PuHgCsS3 in Cmcm
functional: r2SCAN+rVV10
volume: 28.9 Å³/atom

Mg3Pd12Ag in P4/mmm
functional: r²SCAN
volume: 15.2 Å³/atom

Zn2Mn(PO4)2 in P21/c
functional: r2SCAN+U
volume: 12.7 Å³/atom

Heusler AlHfRh2
functional: r²SCAN
volume: 15.3 Å³/atom

Sn2CuPdSr in I-4m2
functional: r²SCAN
volume: 23.2 Å³/atom

NH4Ho(SO4)2·H2O in P21/c
functional: r²SCAN
volume: 9.9 Å³/atom
experiment: volume 10.07 Å³/atom (296 K, diffraction)

La6SiSe2S3 in C2/m
functional: r2SCAN+rVV10
volume: 27.1 Å³/atom

In2FeNaF6 in Fm-3m
functional: r2SCAN+U
volume: 15.1 Å³/atom

Mn2Cs3Cl7 in I4/mmm
functional: r2SCAN+U+rVV10
volume: 29.2 Å³/atom

Fe7P4 in P-6m2
functional: r²SCAN
volume: 11.6 Å³/atom

Nb2Ti3Ge4 in Pnma
functional: r²SCAN
volume: 16.0 Å³/atom

Pr2Co2SiC in Immm
functional: r²SCAN
volume: 18.1 Å³/atom
experiment: volume 18.31 Å³/atom (296 K, diffraction)

AlCuCr in P4/nmm
functional: r²SCAN
volume: 12.8 Å³/atom

PdPtTe3 in R-3
functional: r2SCAN+rVV10
volume: 24.7 Å³/atom

GaCrTiC in P-6m2
functional: r²SCAN
volume: 12.7 Å³/atom

CuRbBr3 in I4/mmm
functional: r2SCAN+U+rVV10
volume: 28.0 Å³/atom

Ag3Cu4 in I4/mmm
functional: r²SCAN
volume: 14.0 Å³/atom

LaPt5Si3 in Cmcm
functional: r²SCAN
volume: 17.3 Å³/atom

Ru3NiSb12 in R-3
functional: r2SCAN+rVV10
volume: 24.6 Å³/atom

TbCeSe2S in Cmcm
functional: r2SCAN+rVV10
volume: 25.9 Å³/atom

Np3MnK4S8 in R-3m
functional: r2SCAN+rVV10
volume: 25.6 Å³/atom

PbCdCa in P-62m
functional: r²SCAN
volume: 27.8 Å³/atom

PaLuO4 in P4/mmm
functional: r²SCAN
volume: 12.5 Å³/atom

Ir3CoV4 in I4/mmm
functional: r²SCAN
volume: 13.3 Å³/atom

Ag3AsSe4 in P-43m
functional: r2SCAN+rVV10
volume: 25.7 Å³/atom

AgY4Te2Se in P2/m
functional: r2SCAN+rVV10
volume: 27.0 Å³/atom

BiLaO2Br2 in P4mm
functional: r2SCAN+rVV10
volume: 20.9 Å³/atom

ZrY6S8 in Fm-3m
functional: r²SCAN
volume: 21.9 Å³/atom

Au8In2Sn in Immm
functional: r²SCAN
volume: 19.6 Å³/atom

TiMnCsS3 in P-1
functional: r²SCAN
volume: 24.1 Å³/atom

LiTh2P3O12 in Cc
functional: r²SCAN
volume: 13.2 Å³/atom

PtGeF6 in C2/m
functional: r2SCAN+rVV10
volume: 12.7 Å³/atom